Simulation summary

## ZrRuFeSn (F-43m), (110) surface, 11.1 Å film
HSE06 results
theoretical band-gap energy: 0.00 eV

## CoCaNaH6 (F-43m, cubic), (1 1 0) facet, film 4.9 angstroms in thickness
HSEsol results
theoretical band-gap energy: 4.69 eV

## Ag3I2ClBr6 (C2/m)
HISS+SOC results
theoretical band-gap energy: 1.72 eV

## CoNb2Si2 (Immm, orthorhombic)
HSE06 results
theoretical band-gap energy: 0.00 eV

## Ge2SbTe4 (C2/m, monoclinic)
HSE06 results
theoretical band-gap energy: 0.00 eV

## Li2NaSb (Fm-3m, cubic), (1 1 0) facet, film 7.2 angstroms in thickness
HISS+SOC results
theoretical band-gap energy: 1.02 eV

## Ru2WV3 (Cmmm, orthorhombic)
HSE06 results
theoretical band-gap energy: 0.00 eV

## MgZn5STe4Se (Pm)
HSE06 results
theoretical band-gap energy: 1.86 eV

## lead(II) oxide (Pnma, orthorhombic), sheet, layer number N = 1
HSE06 results
theoretical band-gap energy: 3.40 eV
observed: bulk PbO (tetragonal alpha-PbO, P4/nmm): band gap = 1.9 eV (optical measurement)

## SnCa2Te3 (P-3m1, trigonal)
GW (G0W0@r²SCAN) results
theoretical band-gap energy: 1.90 eV

## Ti3AsSe3 (P6_3/m, hexagonal)
HSE06 results
theoretical band-gap energy: 0.00 eV

## HfPtPdCu (I-4m2), (100) surface, 5.9 Å film
r²SCAN+SOC results
theoretical band-gap energy: 0.00 eV